DFT results

InAlSb2 in P-4m2, -0.75% biaxial strain in the (001) plane | TPSS | E_strain: 0.920 meV per atom | average in-plane stress (tensile positive): -0.522 GPa
HfSnS2Se2, 2D slab | HSEsol (remark: doubtful) | valence band maximum below the vacuum level: 6.37 eV
GeSSe, 2D slab | DFT (PBE) (remark: doubtful) | electron affinity: 5.90 eV
TlScS2 in P63/mmc, +1% isotropic strain within the (0001) plane | DFT-LDA | theoretical Eg (direct): 1.396 eV
PbGe3 in P3m1 | rSCAN | formation enthalpy: 0.22 eV per atom
MnReS4 in P-1, [001] axis strained uniaxially by -0.75% | DFT (PBE) | theoretical Eg (direct): 0.725 eV
IrCoAl2 in P21 | DFT (PBE) | mass density: 9.485 g/cc | mean NN distance: 2.440 Å | a: 4.731 Å | length of lattice vector b: 4.761 Å | lattice parameter c: 4.743 Å | cell angle beta (conventional cell): 90.34 deg
Ba2LaVO6 in C2/m | DFT (PBEsol) (remark: doubtful) | reciprocal of the direction-averaged inverse hole effective mass: 1.586 mₑ
Cd4ZnTe5 in Imm2, -3% biaxial strain in the (001) plane, other dimensions held | bond-order (force field) | E_strain: 17.18 meV per atom | average in-plane stress (tensile positive): -2.946 GPa
C11b MoGe2 | DFT (PBEsol) (remark: without LO-TO splitting) | ω_max(Γ): 277 cm-1
Sr3ZrRuO7 in I4mm, at a pressure of 4 GPa | HSE06 hybrid DFT | total magnetic moment per atom: 0.17 Bohr magnetons per atom
Sc2Ti2O7 in C2/m | DFT (PBE) (remark: doubtful) | reciprocal of the direction-averaged inverse hole effective mass: 1.364 mₑ
Na4PtO4 in I4/m | MACE-MPA-0 (machine-learned potential) | bulk modulus B: 38 GPa
ordered Cs0.5Rb0.5GeBr3 in Pm | r²SCAN+D3(BJ) | reciprocal of the direction-averaged inverse hole effective mass: 2.985 mₑ
half-Heusler TiCoSb in F-43m, at a pressure of 4 GPa | r2SCAN meta-GGA (remark: without LO-TO splitting) | ω_max(Γ): 274 cm-1 [experiment: TiCoSb (half-Heusler, F-43m) at ambient pressure: highest zone-centre phonon 264 cm⁻¹ (300 K, Raman spectroscopy)]
CuAlO2 in I-42d | DFT (PBE) | volume: 11.4 Å3/atom [experiment: CuAlO2 (R-3m): volume 10.04 Å³/atom (diffraction)]